ordered Mg0.25Zn0.75Te (P3m1) was studied in r2SCAN, where its calculated E_g equals 1.84 eV. In experiments on Mg0.25Zn0.75Te (alloy, F-43m), the band gap is 2.4 eV (UV-vis-NIR transmittance).
GeSi8C (R3m) ((10-10) plane strained biaxially by +1.5%) was studied in r2SCAN (remark: without LO-TO splitting), where its highest phonon wavenumber at q = 0 (without LO–TO splitting) equals 719 cm⁻¹.
Within vdW-DF3-opt2, TiSnS2Se2 (P1) is found to have a volume per atom of 22.9 Å3/atom.
CuFeSe2 (P-4m2) was studied in r²SCAN+rVV10 (remark: not the ground state; without LO-TO splitting), where its highest phonon wavenumber at q = 0 (without LO–TO splitting) equals 268 cm⁻¹.
RuIn3 (P42/mnm) ((110) plane strained biaxially by +1%) was studied in HSE06, where its calculated E_g equals 0.55 eV.
Within MACE-MPA-0 (machine-learned potential), RuAgGaAl (F-43m) is found to have a shear modulus (VRH average) of 41.42 GPa, a Hill Young's modulus E_H of 113.0 GPa, a c11 of 171.1 GPa, a c12 of 122.8 GPa, a c44 of 59.44 GPa and an isotropic Poisson ratio (VRH) of 0.364.
Within TPSS, CaMgGe (P4/nmm) (remark: doubtful: it includes the strain energy of another functional's geometry) is found to have a formation energy from the elements of -0.60 eV atom⁻¹.
TiAs (P-6m2) ((0001) plane strained biaxially by -1%) was studied in MACE-MPA-0 (machine-learned potential), where its strain energy per atom equals 1.107 meV per atom and its ⟨σ_∥⟩ (tension positive) equals -1.034 GPa.
ZrRu3Si2 (P6/mmm) was studied in HISS, where its calculated E_g equals 0.00 eV.
Within PBEsol, ZnAl2O4 spinel (Fd-3m) (remark: without LO-TO splitting) is found to have a highest phonon wavenumber at q = 0 (without LO–TO splitting) of 751 cm⁻¹. Experimentally, ZnAl2O4 (Fd-3m) has a highest zone-centre phonon of 758 cm⁻¹ (single crystal, Raman).
Within PBEsol, In7Sb2 (P-31m) (remark: doubtful) is found to have an electronic DOS in a window of about ±0.2 eV centered on the Fermi energy of 0.458 states/eV per atom.
Within PBEsol, Co2HfGa (P4/mmm) ((001) plane strained biaxially by +1.5%) is found to have a wavenumber of the lowest-lying optical phonon at the Brillouin zone centre (negative if imaginary) of 114.8 cm⁻¹.